Simulation summary

crystal & symmetry & system & expt. & functional & remark & result \\
\hline
NbFeNiSi2 & I-4m2 & - & - & hybrid DFT (HSE06) & - & density of states within about 0.2 eV of the Fermi level 0.380 states/eV per atom; shear modulus (Hill average) 116.5 GPa; Young's modulus (Hill average) 297.6 GPa; elastic constant C11 358.1 GPa; elastic constant C12 157.6 GPa; elastic constant C13 147.2 GPa \\
NiAs-type CuSn & - & +2% biaxial strain in the (0001) plane & - & r2SCAN+SOC & - & density of states within about 0.2 eV of the Fermi level 0.323 states/eV per atom; mean Fermi velocity 11.91 10⁵ m/s; mean in-plane stress, positive in tension 3.319 GPa \\
MoNb$_4$ & I4/m, no. 87 & - & - & mBEEF & - & density of states within about 0.2 eV of the Fermi level 1.141 states/eV per atom \\
hexagonal FeGe & P6/mmm & -1.5% biaxial strain in the (10-10) plane & unstrained FeGe (B35-type hexagonal kagome (CoSn type), P6/mmm): ordered moment = 1.5 μB (single crystal, for Fe, neutron scattering) & HISS & - & density of states within about 0.2 eV of the Fermi level 0.243 states/eV per atom; spin polarisation near the Fermi level 4.55 %; largest spin moment on one atom 2.924 μB \\
Ni$_3$V$_2$ & I4/mmm, no. 139 & - & - & PBEsol+SOC & - & density of states within about 0.2 eV of the Fermi level 1.011 states/eV per atom \\
Cs2SrPbBi2 & P-4m2 & - & - & hybrid DFT (HSE06) & - & density of states within about 0.2 eV of the Fermi level 0.211 states/eV per atom; shear modulus (Hill average) 4.81 GPa; Young's modulus (Hill average) 13.05 GPa; elastic constant C11 23.65 GPa; elastic constant C12 10.60 GPa; elastic constant C13 11.76 GPa \\
Ir2NiCuAl4 & Cmmm & - & - & HISS & - & density of states within about 0.2 eV of the Fermi level 0.178 states/eV per atom \\
AsGa$_2$Sb & P4/nmm, no. 129 & - & - & AM05 & doubtful & density of states within about 0.2 eV of the Fermi level 0.330 states/eV per atom \\
CuAu2InSb2 & P-4m2 & on the lattice of AgAu2InSb2 & - & TPSS & - & density of states within about 0.2 eV of the Fermi level 0.363 states/eV per atom \\
PtTaTiW & F$\bar{4}$3m, no. 216 & - & - & hybrid DFT (HSE06) & - & density of states within about 0.2 eV of the Fermi level 0.721 states/eV per atom; mean Fermi velocity 4.094 10⁵ m/s; shear modulus (Hill average) 100.6 GPa; Young's modulus (Hill average) 264.8 GPa; elastic constant C11 364.2 GPa; elastic constant C12 178.2 GPa \\
Ir$_3$NiSi$_2$ & P$\bar{4}$m2, no. 115 & - & - & DFT-LDA & - & density of states within about 0.2 eV of the Fermi level 0.575 states/eV per atom \\
Heusler AlCo$_2$Ti & - & -1% uniaxial strain along [110] & unstrained AlCo2Ti (Fm-3m): ordered moment = 0.35 μB (for Co) & DFT (r2SCAN) & - & density of states within about 0.2 eV of the Fermi level 0.295 states/eV per atom; mean Fermi velocity 4.500 10⁵ m/s; spin polarisation near the Fermi level 99.10 %; largest spin moment on one atom 0.812 μB; energy relative to the unstrained cell 1.203 meV/atom; uniaxial stress, positive in tension -3.083 GPa \\
HfAgCu4 & F-43m & - & - & hybrid DFT (HSE06) & - & density of states within about 0.2 eV of the Fermi level 0.399 states/eV per atom; shear modulus (Hill average) 64.51 GPa; Young's modulus (Hill average) 167.3 GPa; elastic constant C11 215.0 GPa; elastic constant C12 98.25 GPa; elastic constant C44 68.98 GPa \\
Hf2RhCu3 & P4mm & at 8 GPa & - & DFT (r2SCAN) & - & density of states within about 0.2 eV of the Fermi level 0.453 states/eV per atom \\
Ge$_2$IrSr & R$\bar{3}$m, no. 166 & +2.25% biaxial strain in the (0001) plane & - & hybrid DFT (HSE06) & - & density of states within about 0.2 eV of the Fermi level 0.569 states/eV per atom; mean Fermi velocity 4.409 10⁵ m/s; energy relative to the unstrained cell 13.88 meV/atom; mean in-plane stress, positive in tension 4.482 GPa \\
C$_4$Hf$_3$Mo & Pmmm, no. 47 & - & - & hybrid DFT (HSE06) & - & density of states within about 0.2 eV of the Fermi level 0.299 states/eV per atom \\
HfNiSi$_4$ & R$\bar{3}$m, no. 166 & - & - & WC & doubtful: the average over energy may be far from the value at the Fermi level itself, and can even change the other way & density of states within about 0.2 eV of the Fermi level 0.343 states/eV per atom \\
Ag$_2$ScY & P4/mmm, no. 123 & on the lattice of YScCu2 & - & DFT (r2SCAN) & - & density of states within about 0.2 eV of the Fermi level 0.650 states/eV per atom; mean Fermi velocity 4.689 10⁵ m/s; Drude plasma energy (mean over directions) 5.125 eV; Drude plasma energy (in the basal plane) 5.387 eV; Drude plasma energy (along c) 4.556 eV; resistivity times mean free path, ρλ (mean over directions) 10.99 10⁻¹⁶ Ω m² \\
CSi$_2$Ta$_2$Y & P4/mmm, no. 123 & - & - & DFT (r2SCAN) & - & density of states within about 0.2 eV of the Fermi level 0.431 states/eV per atom; Drude plasma energy (mean over directions) 3.252 eV; Drude plasma energy (in the basal plane) 3.542 eV; Drude plasma energy (along c) 2.573 eV; resistivity times mean free path, ρλ (mean over directions) 19.64 10⁻¹⁶ Ω m²; resistivity times mean free path, ρλ (in the basal plane) 16.67 10⁻¹⁶ Ω m² \\
Ag$_5$Zr & P$\bar{6}$2m, no. 189 & - & - & DFT (PBEsol) & - & density of states within about 0.2 eV of the Fermi level 0.623 states/eV per atom; shear modulus (Hill average) 40.17 GPa; Young's modulus (Hill average) 108.7 GPa; elastic constant C11 202.3 GPa; elastic constant C12 108.7 GPa; elastic constant C13 73.62 GPa \\
CoLa$_2$Sn & R3m, no. 160 & +0.8% biaxial strain in the (11-20) plane & - & r2SCAN+SOC & - & density of states within about 0.2 eV of the Fermi level 0.907 states/eV per atom; mean Fermi velocity 2.288 10⁵ m/s \\
Cu$_2$TiZr & P4mm, no. 99 & - & - & DFT-LDA & - & density of states within about 0.2 eV of the Fermi level 0.619 states/eV per atom; mean Fermi velocity 4.204 10⁵ m/s \\
InMnPtRh & F$\bar{4}$3m, no. 216 & - & - & WC & - & density of states within about 0.2 eV of the Fermi level 0.585 states/eV per atom; mean Fermi velocity 4.472 10⁵ m/s; spin polarisation near the Fermi level -21.30 %; largest spin moment on one atom 3.821 μB \\
B$_3$N$_4$Sb & P$\bar{4}$m2, no. 115 & - & - & DFT-LDA & - & density of states within about 0.2 eV of the Fermi level 0.177 states/eV per atom \\
Ni$_2$Si$_2$Y & I4/mmm, no. 139 & +2% biaxial strain in the (110) plane & - & DFT-LDA & - & density of states within about 0.2 eV of the Fermi level 0.661 states/eV per atom; energy relative to the unstrained cell 9.001 meV/atom; mean in-plane stress, positive in tension 4.847 GPa \\
Al$_3$BP$_3$Sb & Pmm2, no. 25 & - & - & AM05 & - & density of states within about 0.2 eV of the Fermi level 0.151 states/eV per atom \\
BaMg & Pm$\bar{3}$m, no. 221 & - & - & hybrid DFT (HSE06) & - & density of states within about 0.2 eV of the Fermi level 0.666 states/eV per atom; mean Fermi velocity 6.358 10⁵ m/s \\
L12 GePt$_3$ & Pm$\bar{3}$m, no. 221 & - & - & rev-vdW-DF2 & - & density of states within about 0.2 eV of the Fermi level 0.401 states/eV per atom; mean Fermi velocity 3.156 10⁵ m/s \\
Fe$_2$In$_3$ & P$\bar{3}$m1, no. 164 & - & - & optB88-vdW & - & density of states within about 0.2 eV of the Fermi level 0.524 states/eV per atom; spin polarisation near the Fermi level -43.07 %; largest spin moment on one atom 2.262 μB \\
VCo3Zn2 & P4/mmm & - & - & HSEsol & - & density of states within about 0.2 eV of the Fermi level 0.280 states/eV per atom \\
TaW$_3$ & P4/mmm, no. 123 & - & - & DFT (r2SCAN) & - & density of states within about 0.2 eV of the Fermi level 0.335 states/eV per atom; mean Fermi velocity 7.918 10⁵ m/s; shear modulus (Hill average) 127.2 GPa; Young's modulus (Hill average) 333.1 GPa; elastic constant C11 454.0 GPa; elastic constant C12 227.7 GPa \\
CNZr$_4$ & I$\bar{4}$m2, no. 119 & - & - & HISS & - & density of states within about 0.2 eV of the Fermi level 0.319 states/eV per atom \\